| compound | symmetry | system | functional | remark | result | measured |
|---|---|---|---|---|---|---|
| Pb₂Fe₂LaCe | P4mm | - | PET-OMat-S (machine-learned potential) | - | frequency of the lowest Γ-point optical mode (negative values denote imaginary frequencies) 28.72 cm⁻¹ | - |
| cubic AlLaO₃ | - | (001) in-plane biaxial strain of +2.4%, no out-of-plane cell relaxation | CHGNet 0.3.0 (machine-learned potential) | - | frequency of the lowest Γ-point optical mode (negative values denote imaginary frequencies) -78.90 cm⁻¹ | - |
| GaInO₃ | Cm | ε_[010] = +2%, uniaxial | r2SCAN | - | harmonic mean of the directional hole effective masses 1.813 mₑ | - |
| TlCl | Fm3̄m | - | LDA | - | VRH shear modulus G 8.68 GPa; aggregate Young's modulus Y (VRH) 23.68 GPa; elastic stiffness coefficient c11 65.15 GPa; elastic stiffness coefficient c12 10.86 GPa; elastic stiffness coefficient c44 3.02 GPa | TlCl (Pm-3m): shear modulus 9 GPa, Young's modulus 24 GPa |
| Nb₂YLaO₈ | C2 | +3% (010) biaxial strain | MACE-MPA-0 (machine-learned potential) | - | strain-induced change in total energy 18.04 meV per atom; avg. in-plane stress (+ = tension) 6.678 GPa | - |
| CaHI | P6₃/mmc | - | LDA | - | ε∞ (isotropic average) 5.198 | - |
| ordered NiGe₀.₂₅Si₀.₇₅ | Pm | - | PET-OMat-S (machine-learned potential) | - | ΔEf -0.42 eV per atom | - |
| ordered Sn₁.₅Ge₀.₅SiN₄ | Pm | (100) in-plane biaxial strain of +1.5%, no out-of-plane cell relaxation | revPBE+D3(BJ) | - | theoretical bandgap energy 0.98 eV | - |
| Ga₃PAsSb | Imm2 | uniaxial ε_[001] = +2.4%, ε⊥ = 0 | GLLB-SC | - | harmonic mean of the directional hole effective masses 0.087 mₑ | - |
| Al2AsSb | P-4m2 | - | LDA | - | elastic-constant Debye temperature TD 337.1 K | - |
| ScYB₂N₄ | Cm | - | PBE | doubtful | harmonic mean of the directional hole effective masses 1.204 mₑ | - |
| GaSb₃As₄ | R3m | constrained to the GaAl₃As₄ lattice | LDA | - | mean NN distance 2.558 Å; average of the 4 shortest interatomic distances from the Sb site 2.616 Å | - |
| Pb₃Ge₃WO₁₂ | R3 | -2% (0001) biaxial strain | PBEsol | - | V/N 16.7 A^3/atom | - |
| W5Si3 | I4/mcm | +2% uniaxial strain along [001], other dimensions held | PBEsol | - | density of states N(E) averaged over approximately EF ± 0.4 eV 0.584 states/eV per atom; strain-induced change in total energy 7.211 meV per atom; σ (uniaxial, tension positive) 7.900 GPa | - |
| ordered Ga₀.₂₅Al₀.₇₅As | P2/m | -1% (100) biaxial strain | PBE | - | V/N 18.8 A^3/atom | - |
| BaS₂ | Cmcm | - | PBEsol | without LO-TO splitting | highest phonon wavenumber at q = 0 (without LO–TO splitting) 464 cm⁻¹ | BaS2 (C2/c): highest zone-centre phonon 474 cm⁻¹ (nanostructure, Raman) |
| Y2CoAgBi2 | R3m | - | PBEsol | - | V/N 23.5 A^3/atom | - |
| ZrNF | F4̄3m | - | PBE+U | without LO-TO splitting | highest phonon wavenumber at q = 0 (without LO–TO splitting) 501 cm⁻¹ | - |
| Rb2Mn2O3F2 | C2/m | - | PBE+U | - | max. atomic spin moment ms 3.980 Bohr magnetons | - |
| B20 CoSi | P2₁3 | - | GFN1-xTB (tight binding) | - | bulk modulus 194 GPa | bulk modulus 207 GPa |
| Pb₃NBi | Pm3̄m | - | PET-OMAD-S (machine-learned potential) | - | frequency of the lowest Γ-point optical mode (negative values denote imaginary frequencies) -156.8 cm⁻¹ | - |
| InTaS₂ | P6̄m2 | - | TPSS | - | density of states N(E) averaged over approximately EF ± 0.2 eV 0.370 states/eV per atom; average electron speed at the Fermi level 4.974 10⁵ m/s | - |
| WCrRu2N4 | P3m1 | - | AM05 | not the ground state; doubtful: differences from other cells or methods may come from unequal k-meshes, smearings or other settings | density of states N(E) averaged over approximately EF ± 0.2 eV 0.782 states/eV per atom; spin polarization ratio near the Fermi energy 15.76 %; max. atomic spin moment ms 1.185 Bohr magnetons | - |
| GaAlHgSe₄ | I4̄ | - | PBEsol | - | V/N 25.3 A^3/atom | - |